First-principles data

| crystal | symmetry | system | theory | remark | result | measured |
|---|---|---|---|---|---|---|
| Fe3Ni5 | Pmm2 | +1% biaxial strain in the (001) plane, other dimensions held | LDA | - | average DOS within approximately ±0.2 eV of the Fermi level 1.060 states/eV per atom; spin polarization around the Fermi energy -65.31 %; highest spin moment of any atom 2.619 Bohr magnetons | - |
| Ta3Mo | P4/mmm | -2.25% biaxial strain in the (001) plane, other dimensions held | PBE | - | average DOS within approximately ±0.2 eV of the Fermi level 1.034 states/eV per atom | - |
| B2 RuSi | - | - | rVV10 | doubtful | average DOS within approximately ±0.2 eV of the Fermi level 0.146 states/eV per atom | - |
| La2Au2GeSn | P3m1 | - | PBE | doubtful | average DOS within approximately ±0.2 eV of the Fermi level 0.158 states/eV per atom | - |
| L10 PdZn | - | +2% uniaxial strain along [100], other dimensions held | PBEsol | - | average DOS within approximately ±0.2 eV of the Fermi level 0.228 states/eV per atom; average Fermi velocity 10.28 10⁵ m/s; strain energy Es 4.055 meV/atom; axial stress under uniaxial loading (tensile positive) 4.805 GPa | - |
| Cs2PdAgF6 | Fm-3m | - | LDA | - | average DOS within approximately ±0.2 eV of the Fermi level 0.376 states/eV per atom | - |
| VN | P63/mmc | started as NiAs type | PBE | - | average DOS within approximately ±0.2 eV of the Fermi level 0.497 states/eV per atom; average Fermi velocity 2.720 10⁵ m/s; ΔE relative to P63/mmc 39.46 meV/atom | - |
| Hf3Bi2S3 | P-62m | - | r²SCAN+rVV10 | - | average DOS within approximately ±0.2 eV of the Fermi level 0.164 states/eV per atom | - |
| PTaC2 | R3m | - | r²SCAN+rVV10+SOC | - | average DOS within approximately ±0.2 eV of the Fermi level 0.615 states/eV per atom; average Fermi velocity 2.599 10⁵ m/s | - |
| SiGe | P63/mmc | - | PBE | doubtful | average DOS within approximately ±0.2 eV of the Fermi level 0.336 states/eV per atom | - |
| AgCuPdSn | F-43m | - | PBEsol | - | average DOS within approximately ±0.2 eV of the Fermi level 0.327 states/eV per atom; average Fermi velocity 10.20 10⁵ m/s | - |
| WReO6 | - | sheet | PBE | doubtful | average DOS within approximately ±0.2 eV of the Fermi level 0.285 states/eV per atom | - |
| FeSb2 | Pnnm | - | PBEsol | doubtful | average DOS within approximately ±0.2 eV of the Fermi level 0.455 states/eV per atom | - |
| ordered PdGe0.5Si0.5 | P4mm | +0.75% shear strain between [110] and [001] | r2SCAN | - | average DOS within approximately ±0.2 eV of the Fermi level 0.224 states/eV per atom; average Fermi velocity 7.915 10⁵ m/s; strain energy Es 0.192 meV/atom; shear component of the stress tensor 0.533 GPa | - |
| TaSi4C5 | R3m | - | GFN1-xTB (tight binding) | - | average DOS within approximately ±0.2 eV of the Fermi level 0.283 states/eV per atom | - |
| CaLa2Hf | P-3m1 | - | PBE | - | average DOS within approximately ±0.2 eV of the Fermi level 1.283 states/eV per atom; average Fermi velocity 2.639 10⁵ m/s | - |
| Heusler MnCo2Ga | Fm-3m | - | PBEsol | - | average DOS within approximately ±0.2 eV of the Fermi level 0.545 states/eV per atom; average Fermi velocity 1.939 10⁵ m/s; spin polarization around the Fermi energy 75.84 %; polycrystalline shear modulus in the Voigt-Reuss-Hill approximation 94.45 GPa; Young's modulus E in the Hill approximation 248.2 GPa; C11 279.1 GPa | - |
| MnFePtNi | Pmmm | - | PBEsol | - | average DOS within approximately ±0.2 eV of the Fermi level 1.095 states/eV per atom; average Fermi velocity 2.897 10⁵ m/s; spin polarization around the Fermi energy -38.55 %; highest spin moment of any atom 3.289 Bohr magnetons | - |
| Mn3GaN | Pm-3m | +1.5% biaxial strain in the (001) plane, other dimensions held | PBE | - | average DOS within approximately ±0.2 eV of the Fermi level 0.776 states/eV per atom; spin polarization around the Fermi energy -28.21 %; highest spin moment of any atom 1.113 Bohr magnetons; strain energy Es 8.236 meV/atom; average in-plane stress (σxx + σyy)/2 (tensile > 0) 7.709 GPa | unstrained Mn3GaN (cubic, Pm-3m): ordered moment 2.34 μB (for Mn, 4.2 K) |
| Cr4GaAlC2 | P-6m2 | +1% biaxial strain in the (0001) plane, other dimensions held | WC | - | average DOS within approximately ±0.2 eV of the Fermi level 0.891 states/eV per atom | - |
| NiFe | P-6m2 | - | PBE | - | average DOS within approximately ±0.2 eV of the Fermi level 0.911 states/eV per atom; average Fermi velocity 3.225 10⁵ m/s; spin polarization around the Fermi energy -42.70 %; highest spin moment of any atom 2.386 Bohr magnetons | NiFe (alloy, Fm-3m): ordered moment 2.6 μB (for Fe, neutron diffuse scattering) |
| ReMn2Sn | Fm-3m | - | r2SCAN | doubtful | average DOS within approximately ±0.2 eV of the Fermi level 0.674 states/eV per atom; average Fermi velocity 2.838 10⁵ m/s | - |
| TiNb2MoC2 | Cm | - | PBE | - | average DOS within approximately ±0.2 eV of the Fermi level 0.503 states/eV per atom | - |
| Ba2CuO2Te | P4/mmm | +1% uniaxial strain along [001] | rev-vdW-DF2 | - | average DOS within approximately ±0.2 eV of the Fermi level 0.379 states/eV per atom; strain energy Es 0.549 meV/atom; axial stress under uniaxial loading (tensile positive) 0.736 GPa | - |